Simulation summary

We ran WC on cubic BaTiO3 (Pm-3m) and found that its atomic volume is 12.6 Å^3/atom. Experiment gives it a volume of 12.86 Å³/atom (diffraction).

When TaVCSi (R3m) (+0.75% biaxial strain in the (0001) plane) is calculated with DFT (PBE), the atomic volume is 13.1 Å^3/atom.